DFT results

[PBEsol+D3] CaCd2As2 (space group P-3m1), under biaxial strain of -1.5% in the (0001) plane (remark: without LO-TO splitting): highest zone-center phonon = 203 cm-1
[PET-MAD-S 1.6 (machine-learned potential)] Ba2SbNbTe6 (space group P-3m1) (remark: without LO-TO splitting): highest zone-center phonon = 188 cm-1
[vdW-DF-cx] B1 HfC (remark: without LO-TO splitting): highest zone-center phonon = 449 cm-1
[PET-MAD-S 1.6+D3(BJ) (machine-learned potential)] GaAl3As3Bi (space group R3m) (remark: without LO-TO splitting): highest zone-center phonon = 379 cm-1
[GGA-PBE] wurtzite SnC (space group P6_3mc), +1.5% equibiaxial strain in (0001), other strain components zero (remark: without LO-TO splitting): highest zone-center phonon = 596 cm-1
[RPBE] GaS, two-dimensional (2D) nanosheet, +0.5% in-plane uniaxial strain perpendicular to the shortest lattice vector (remark: without LO-TO splitting): highest zone-center phonon = 346 cm-1
[PET-OMat-S+D3(BJ) (machine-learned potential)] Ta2NbVO10 (space group Pmm2) (remark: without LO-TO splitting): highest zone-center phonon = 875 cm-1
[rigid-ion Morse (force field)] ordered Sn0.5Si0.5O2 (space group Cmmm), under biaxial strain of -1% in the (010) plane (remark: without LO-TO splitting): highest zone-center phonon = 959 cm-1
[PET-MAD-S 1.6 (machine-learned potential)] AsTe2I (space group Pmma) (remark: without LO-TO splitting): highest zone-center phonon = 192 cm-1
[GGA-PBE] AlB2N3 (space group Cm), ε_[001] = +1%, uniaxial (remark: without LO-TO splitting): highest zone-center phonon = 1279 cm-1
[revPBE] Hf2Au (space group I4/mmm), under biaxial strain of +3% in the (001) plane (remark: without LO-TO splitting): highest zone-center phonon = 162 cm-1
[MACE-MPA-0 (machine-learned potential)] MnFeCo3Ni3 (space group P4mm) (remark: without LO-TO splitting): highest zone-center phonon = 250 cm-1
[DFT-LDA] InLiO (space group P4/mmm), under biaxial strain of -1.6% in the (110) plane (remark: without LO-TO splitting): highest zone-center phonon = 398 cm-1
[GGA-PBE] C2Si (space group P3m1), under biaxial strain of -3.6% in the (0001) plane (remark: without LO-TO splitting): highest zone-center phonon = 1127 cm-1
[PET-OMAD-S (machine-learned potential)] SnWSe5 (space group I4mm) (remark: without LO-TO splitting): highest zone-center phonon = 310 cm-1
[GFN1-xTB (tight binding)] 2H-GaAs, ε_[0001] = +0.75%, uniaxial (remark: without LO-TO splitting): highest zone-center phonon = 215 cm-1 [measured: GaAs (P63mc): highest zone-centre phonon = 267 cm⁻¹ (nanostructure, Raman scattering at room temperature)]
[PBE+D3(BJ)] ordered HgS0.5Te0.5 (space group P3m1) (remark: without LO-TO splitting): highest zone-center phonon = 234 cm-1
[PET-OMat-S (machine-learned potential)] Na6LiAgS4 (space group C2/m) (remark: without LO-TO splitting): highest zone-center phonon = 500 cm-1
[PET-OMAD-S (machine-learned potential)] ordered Hf0.5Ti0.5Ge (space group Pmma) (remark: without LO-TO splitting): highest zone-center phonon = 275 cm-1
[GGA-PBE] SrAu5 (space group P6/mmm), +1.5% uniaxial strain along [0001] (remark: without LO-TO splitting): highest zone-center phonon = 169 cm-1
[GGA-PBE] MgZnSe2 (space group P63mc), +3.6% biaxial strain in the (0001) plane, other dimensions held (remark: without LO-TO splitting): highest zone-center phonon = 290 cm-1
[PET-OMAD-S (machine-learned potential)] Ga4NP3 (space group P-4m2), +2.25% shear strain between [100] and [001] (remark: without LO-TO splitting): highest zone-center phonon = 472 cm-1
[GGA-PBEsol] SnCuPF (space group P4/mmm) (remark: without LO-TO splitting): highest zone-center phonon = 379 cm-1
[MACE-MPA-0 (machine-learned potential)] ilmenite-type MgSiO3, under biaxial strain of -1.5% in the (0001) plane (remark: without LO-TO splitting): highest zone-center phonon = 769 cm-1 [measured: unstrained MgSiO3 (R-3): highest zone-centre phonon = 802 cm⁻¹ (powder, 293 K, Raman spectroscopy)]